Simulation summary

PET-OMAD-S (machine-learned potential) gives a neutral Ag vacancy in RhAg2In in P4/mmm (32-atom cell, from the pure elements) a defect formation energy of 0.90 eV.
HSEsol+SOC predicts that a two-dimensional crystal of ZrHf₂S₃Se₃ in P31m (1 layer) has a computed smallest direct gap of 2.070 eV and a hole mass (harmonic mean over directions) of 0.201 m_e.
DFT (PBEsol) gives the (101) AlMn₂ surface in I4/mmm (10.5 Å film) (remark: doubtful) a surface energy of 3.40 J/m².
HSEsol gives the (110) ZnAu₂Y₃ surface in P4/mmm (5.0 Å film) (remark: doubtful: it includes the strain energy of another functional's geometry) a surface energy of 1.19 J/m².
HSE12s predicts that a (100) film of Zn2Ge3O8 (about 10 Å thick (on the ordered crystal's own axes), with Cd for the outermost Zn) has an ionization potential of 5.99 eV.
DFT (PBEsol) gives Ni₂HfSi₂ in I4/mmm a density of states within about 0.4 eV of the Fermi level of 0.558 states/eV per atom.
DFT (PBEsol) predicts that Co₃Fe₄ in R3̄m has a net moment of 2.24 μB per atom.
r2SCAN+SOC gives an In dopant on a Ga site (In_Ga) (5-fold site) in Al₄Ga₃CuCa₂ in C222 (1 in 9) (remark: doubtful: it includes the strain energy of another functional's geometry) a substitution energy of 0.55 eV.
DFT (r2SCAN) predicts that monoclinic BiBaO₃ in C2/m has a density of states within about 0.4 eV of the Fermi level of 0.047 states/eV per atom.
DFT (LDA) predicts that a two-dimensional crystal of SnZrS₃Se in Pmn2₁ (2 layers) (remark: doubtful) has an ionization potential of 6.46 eV.
DFT (r2SCAN) gives a neutral In vacancy in YPd9In2 in P4/mmm (24-atom cell, from the pure elements) a defect formation energy of 3.45 eV.
r2SCAN+D3(BJ) predicts that a sheet of ZrVSnSe6 in Cm (1 layer) has an energy of formation of -0.80 eV per atom.
DFT (r2SCAN) gives ordered Si₀.₆₂₅Ge₀.₃₇₅O₂ in P1 an energy of mixing from SiO2 and GeO2 in the C2/c structure of 7.524 meV/atom.
r2SCAN+D3(BJ)-ATM+SOC gives the (110) Ru₃B surface in Cmcm (13.3 Å film) a density of states within about 0.2 eV of the Fermi level of 0.902 states/eV per atom.
DFT (r2SCAN) gives an In dopant on an Au site (In_Au) (site 3 of 4) in Ga₃Au₄Sb₃ in P3m1 (1 in 12) a density of states within about 0.4 eV of the Fermi level of 0.356 states/eV per atom.
HSEsol gives the (010) surface of HfRuSi in Pnma (4.0 Å film) (remark: doubtful: it includes the strain energy of another functional's geometry) a surface energy of 2.88 J/m².
SevenNet-0 (machine-learned potential) predicts that a neutral Ru-site vacancy (V_Ru) in OsRuTe₄ in P2/m (24-atom cell, from the pure elements) has a defect formation energy of 0.78 eV.
rev-vdW-DF2 predicts that CoZrHfAs in P2₁/m (remark: doubtful: it includes the strain energy of another functional's geometry) has an energy of formation of -0.81 eV per atom.
PET-OMat-S (machine-learned potential) predicts that Cu₂Ni₃Co₂ in Cm has a volume of 11.1 Å³ per atom.
hybrid DFT (HSE06) gives an In dopant on a Si site (In_Si) (next to 2 Ge and 2 Si) in ordered Sn₀.₁Ge₀.₃Si₀.₆ in I4̄m2 (1 in 30) a computed widest gap near the Fermi level of 0.614 eV and a computed gap between filled and empty levels of 0.000 eV.
DFT (PBEsol) gives neutral Pd on the Rh site (Pd_Rh) (next to 4 Pd, 6 Rh and 2 Ru) in Pd₂Rh₅Ru in I4/mmm (32-atom cell) a density of states within about 0.4 eV of the Fermi level of 1.275 states/eV per atom.
HSE12s predicts that Ca2Au2PSb in P3m1 has a computed band gap of 0.00 eV.
hybrid DFT (HSE06) gives spinel CdIn2O4 in Fd-3m a volume of 13.9 Å³ per atom. When it is measured, the volume is 13.75 Å³/atom (diffraction).
DFT (PBEsol) gives Zr4In2AlGa in P4/mmm a volume of 19.9 Å³ per atom.